{"compound": "NaCl-type SrO", "experiment": "smallest direct gap 5.79 eV (at X, at an unstated temperature, by optical measurements, on a single crystal)", "method": "DFT-PBEsol", "calculated direct gap Eg,dir [eV]": 3.274}
{"compound": "TiMnRhSn", "space_group": "No. 216", "method": "hybrid DFT (HSE06)", "calculated direct gap Eg,dir [eV]": 1.369, "harmonic average of the effective mass of holes over crystal directions [m₀]": 0.397, "Hill-averaged shear modulus GH [GPa]": 122.1, "Hill-averaged Young's modulus [GPa]": 305.0, "elastic stiffness coefficient c11 [GPa]": 345.2, "elastic stiffness coefficient c12 [GPa]": 130.7}
{"compound": "GaPOS3", "space_group": "No. 1", "system": "uniaxial strain ε = -2.4% along [001]", "method": "GW (G0W0@HSE06)", "calculated direct gap Eg,dir [eV]": 5.244}
{"compound": "In3Ga5P2As6", "space_group": "No. 160", "system": "[1-100]–[0001] shear strain: +2.4%", "method": "r2SCANh", "calculated direct gap Eg,dir [eV]": 0.801, "energy relative to the unstrained structure [meV/atom]": 1.525, "τ_shear [GPa]": 0.842}
{"compound": "Pb2ZnI6", "space_group": "No. 162", "system": "in the unit cell of Pb2CdI6", "method": "evGW0@r2SCAN", "calculated direct gap Eg,dir [eV]": 3.678}
{"compound": "In2GaAl2As5", "space_group": "No. 119", "method": "hybrid DFT (HSE06)", "calculated direct gap Eg,dir [eV]": 1.361}
{"compound": "Ga2Al3As5", "space_group": "No. 119", "method": "DFT (LDA)", "calculated direct gap Eg,dir [eV]": 1.277}
{"compound": "RbSnAs", "space_group": "No. 156", "method": "vdW-DF", "calculated direct gap Eg,dir [eV]": 0.514}
{"compound": "MgZrSiO5", "space_group": "Cc", "method": "DFT-PBEsol", "calculated direct gap Eg,dir [eV]": 4.351}
{"compound": "PbHg2ZnTe4", "space_group": "No. 156", "method": "GW (G0W0@HSE06)", "remark": "doubtful: the step to a band edge, which was taken from another method's bands, may not hold here", "calculated direct gap Eg,dir [eV]": 0.770}
{"compound": "Sc2SSe2", "space_group": "Immm", "system": "at 2 GPa", "method": "HSE12", "calculated direct gap Eg,dir [eV]": 2.107}
{"compound": "RbCl3", "space_group": "R-3m", "system": "on the lattice of KCl3", "method": "hybrid DFT (HSE06)", "calculated direct gap Eg,dir [eV]": 4.431}
{"compound": "Cu2InGaSe4", "space_group": "No. 82", "system": "uniaxial strain ε = +1% along [110]", "method": "hybrid DFT (HSE06)", "calculated direct gap Eg,dir [eV]": 1.074}
{"compound": "KLi2F3", "space_group": "No. 139", "method": "DFT-PBEsol", "calculated direct gap Eg,dir [eV]": 7.192}
{"compound": "MgZn4Se2Te3", "space_group": "No. 160", "method": "DFT-PBEsol", "calculated direct gap Eg,dir [eV]": 0.626}
{"compound": "InGaSeTe", "space_group": "No. 156", "system": "under biaxial strain of -0.5% in the (0001) plane", "method": "DD-r2SCANH+SOC", "calculated direct gap Eg,dir [eV]": 1.000}
{"compound": "ScIn2N3", "space_group": "No. 44", "method": "hybrid DFT (HSE06)", "calculated direct gap Eg,dir [eV]": 2.143}
{"compound": "Rb2CdO2", "space_group": "No. 139", "method": "hybrid DFT (HSE06)", "calculated direct gap Eg,dir [eV]": 2.920}
{"compound": "LaLu3O4F4", "space_group": "No. 44", "method": "hybrid DFT (HSE06)", "calculated direct gap Eg,dir [eV]": 4.165}
{"compound": "HfIrBi", "space_group": "No. 216", "system": "in the unit cell of HfCoBi", "method": "GW (G0W0@r2SCAN)", "calculated direct gap Eg,dir [eV]": 1.042}
{"compound": "Ga2PAs", "space_group": "No. 156", "system": "[11-20]–[1-100] shear strain: +2.25%", "experiment": "GaP0.5As0.5 (alloy, F-43m): smallest direct gap 2.04 eV (polycrystal, 1e+17 carriers per cm³, 300 K, electroreflectance)", "method": "hybrid DFT (HSE06)", "calculated direct gap Eg,dir [eV]": 1.495, "energy relative to the unstrained structure [meV/atom]": 1.802, "τ_shear [GPa]": 1.185}
{"compound": "Sr4Ta2O9", "space_group": "No. 176", "system": "in the unit cell of Ca4Ta2O9", "method": "hybrid DFT (HSE06)", "calculated direct gap Eg,dir [eV]": 6.274}
{"compound": "SO2Cl2", "space_group": "Fdd2", "system": "at 4 GPa", "method": "HSE06+D3", "remark": "doubtful: it relaxed to a cell whose proportions differ from the given one's by over 8%", "calculated direct gap Eg,dir [eV]": 5.928}
{"compound": "KCaBr3", "space_group": "No. 63", "system": "under biaxial strain of -1.5% in the (001) plane", "method": "PBEsol+D3(BJ)", "calculated direct gap Eg,dir [eV]": 4.329}